Calculated properties

intermetallic RhCo (P-6m2, no. 187), +2.4% (10-10) biaxial strain
functional: DFT-PBEsol
net magnetic moment: 1.23 μB/atom

C3N4Ti7 (I4mm, no. 107), external pressure of 1.5 GPa
functional: DFT-PBE
density of states within about 0.4 eV of the Fermi level: 0.312 states/eV per atom

YScAl2N4 (P2/m)
functional: DFT-PBEsol
hole mass (harmonic mean over directions): 0.463 m_e

zinc mercury bromide ZnHgBr4, 2D sheet, biaxial in-plane strain ε = +3.6%
functional: DFT-PBEsol
hole mass (harmonic mean over directions): 0.947 m_e
energy relative to the unstrained cell: 13.68 meV/atom
mean in-plane stress, positive in tension: 1.397 N/m

HfO6PbSnSr (Pmmm, no. 47), external pressure of 9 GPa
functional: DFT-PBE
calculated band gap: 3.48 eV

AlGaNP (P3m1, no. 156), -2% (0001) biaxial strain
functional: DFT-PBEsol
lowest optical phonon at the zone centre (negative if imaginary): 116.0 cm⁻¹

MoS5SeW2 (Cm, no. 8), uniaxial [010] strain of +1%
functional: DFT-PBE
mean electron effective mass: 0.60 m_e

BBr4Na (Cmcm, no. 63)
functional: PBE+D3(BJ)
mean electron effective mass: 0.40 m_e

K2RbBiF6 (Fm-3m)
functional: DFT-r2SCAN
volume: 22.9 Å³/atom

AlB6Sb7 (Cm, no. 8), uniaxial [100] strain of -2.4%
functional: DFT-PBE
energy relative to the unstrained cell: 5.019 meV/atom
uniaxial stress, positive in tension: -3.307 GPa

Nb3Rh (Pm-3n), -0.8% biaxial strain in the (001) plane
functional: DFT-PBEsol
volume: 16.4 Å³/atom
experimental value: unstrained Nb3Rh (Pm-3n): volume = 16.73 Å³/atom (diffraction)

AlIn5N4P2 (Cm, no. 8)
functional: MACE-MPA-0+D3(BJ) (machine-learned potential)
elastic Debye temperature: 315.9 K